[HSE] (100)-oriented Pt2AuZn6 surface (space group C2/m), film thickness 8.1 Å: theoretical energy band gap = 0.00 eV
[HISS] (11-20)-oriented BaAgZn2 surface (space group R3m), film thickness 6.7 Å: theoretical energy band gap = 0.00 eV
[GGA-PBEsol] MgPd2In (space group P4/mmm): theoretical energy band gap = 0.00 eV
[GGA-PBEsol] alpha-YSF: theoretical energy band gap = 1.11 eV
[rVV10] MoTe2 (space group P63mc), isolated sheet, 1-layer slab: theoretical energy band gap = 1.03 eV; vs expt.: MoTe2 (phase not stated): optical gap = 1.1 eV (monolayer, approximate optical transition energy)
[r²SCAN] Bi2Si2O7 (space group C2/m), (110) surface, 11.1 Å film: theoretical energy band gap = 3.27 eV
[GGA-PBEsol] HfZrTaNbSn2 (space group C2): theoretical energy band gap = 0.00 eV
[HSEsol] (001)-oriented AgSbS2 surface (space group P2/c), film thickness 5.4 Å: theoretical energy band gap = 1.60 eV; vs expt.: bulk AgSbS2 (miargyrite, monoclinic, Cc): band gap = 1.72 eV (powder, diffuse reflectance spectroscopy)
[HSE] (100)-oriented MgAg2GeO4 surface (space group I-4), film thickness 10.0 Å: theoretical energy band gap = 2.06 eV
[HSEsol] InAl4BP6 (space group Cm): theoretical energy band gap = 1.48 eV
[HSE] (110)-oriented ordered Ta0.1Nb0.9 surface (space group P4/mmm), film thickness 9.2 Å: theoretical energy band gap = 0.00 eV
[GGA-PBEsol] CaMgHg2As2 (space group P1): theoretical energy band gap = 0.00 eV
[HSE] CoPd, slab model of the (0001) surface, thickness ≈ 8 Å, indexed as {111} in the underlying cubic cell, Pt substituted for the outermost Pd: theoretical energy band gap = 0.00 eV
[HSE] Hg2SiS4 (space group I-42m), (101) surface, 15.1 Å film: theoretical energy band gap = 2.46 eV
[HSEsol] Mg5Bi, slab model of the (10-10) surface, thickness ≈ 8 Å, indexed as {11-20} in the underlying hexagonal cell, Al substituted for the outermost Mg: theoretical energy band gap = 0.00 eV
[HSE] Rb2ReI6 (space group Fm-3m) (remark: not the ground state): theoretical energy band gap = 2.05 eV
[r²SCAN] (001)-oriented Nb8Pd surface (space group Fmmm), film thickness 20.6 Å: theoretical energy band gap = 0.00 eV
[HSE] RuCuZn2 (space group R-3m), (10-10) surface, 7.7 Å film: theoretical energy band gap = 0.00 eV
[HSE] Ga2SiGeO6 (space group P31m): theoretical energy band gap = 4.64 eV
[r²SCAN] La3Au2 (space group Fmmm): theoretical energy band gap = 0.00 eV
[HSE] (10-10)-oriented Mg3ZrCu4 surface (space group R-3m), film thickness 6.4 Å: theoretical energy band gap = 0.00 eV
[HSE] (10-11)-oriented MgCoO3 surface (space group R-3), film thickness 8.1 Å: theoretical energy band gap = 2.63 eV
[HSE06+D3(BJ)] Al2PbBr6 (space group R3): theoretical energy band gap = 3.21 eV
[HSE] Al3GaNPAs2 (space group Cm): theoretical energy band gap = 1.33 eV
[HSE] (001)-oriented IrAsTe surface (space group P21/c), film thickness 12.4 Å: theoretical energy band gap = 0.66 eV
[HSE03] NiTa2F12 (space group P-1), isolated sheet, 1-layer slab: theoretical energy band gap = 6.04 eV
[HSE] (11-20)-oriented Sc2AsSe surface (space group R-3m), film thickness 3.8 Å: theoretical energy band gap = 0.00 eV
[HSE] Fr2SnI4, slab model of the (100) surface, film thickness ~9 Å, plane indexed on the ordered lattice, Cl replacing the outermost I atoms: theoretical energy band gap = 1.92 eV
[r²SCAN] (100)-oriented Cd2Zn3S4Se surface (space group Imm2), film thickness 5.9 Å: theoretical energy band gap = 2.19 eV
[HSE] RuIrCu, slab model of the (101) surface, approximately 10 Å thick, with Ag on the outermost Cu sites: theoretical energy band gap = 0.00 eV
[HSE] (001)-oriented YTiF6 surface (space group Fm-3m), film thickness 8.2 Å: theoretical energy band gap = 3.53 eV
[r²SCAN] ScAuAg, slab model of the (110) surface, thickness: approx. 7 Å: theoretical energy band gap = 0.00 eV